DFT results

Formula & Space group & Case & observed & Method & Remark & Average volume per atom [Å³ per atom] \\
\hline
AlFeO3 & R-3c & - & AlFeO3 (Pna21): volume 9.85 Å³/atom (298 K, diffraction) & r2SCAN & - & 10.2 \\
tetragonal Au$_{4}$HfSc$_{5}$ & P4/mmm, #123 & - & - & PBEsol & - & 19.6 \\
copper aluminate spinel & - & P = 6 GPa & CuAl2O4 (Fd-3m) at ambient pressure: volume 9.33 Å³/atom (diffraction) & PBEsol & - & 9.2 \\
tetragonal GaRh$_{2}$Fe & P4/mmm, #123 & - & - & PBEsol & - & 13.2 \\
Xe & P63/mmc & at 8 GPa & - & HSE06+D3 & - & 37.1 \\
InGa3AsP3 & Amm2 & - & - & AM05 & - & 22.4 \\
double perovskite TaLa$_{2}$LiO$_{6}$ & - & P = 6 GPa & - & revPBE0 & - & 12.5 \\
InGa3Al2N6 & R3 & - & - & PBEsol & - & 11.7 \\
tetragonal CrTiN & P4/nmm, #129 & - & - & rVV10 & - & 10.6 \\
MnCo2Pb & Fm-3m & -0.75% uniaxial strain along [001] & - & PBEsol & - & 13.5 \\
rhombohedral CuScS$_{2}$ & R$\bar{3}$m, #166 & - & CuScS2 (P3m1): volume 18.40 Å³/atom (diffraction) & HSE06 & - & 22.0 \\
monoclinic ordered Si$_{0.75}$Ge$_{0.25}$C & Cm, #8 & ordered Cm structure with 42% unlike-atom pairs & - & HSE06 & - & 10.7 \\
tetragonal CuMo$_{2}$Al$_{3}$ & P4/mmm, #123 & - & - & PET-OMat-S (machine-learned potential) & - & 15.0 \\
rhombohedral SnLa$_{2}$SrO$_{6}$ & R3, #146 & ordered R3 structure with 40% unlike-atom pairs & - & HSE06 & doubtful: a label or description may not fit the structure that was computed & 15.6 \\
orthorhombic BiTiZr$_{2}$ & Cmcm, #63 & ε_[001] = -2.25%, uniaxial & - & PBEsol & - & 21.7 \\
body-centered cubic ruthenium metal & - & - & Ru (P63/mmc): volume 13.55 Å³/atom (diffraction) & MS2 & - & 13.8 \\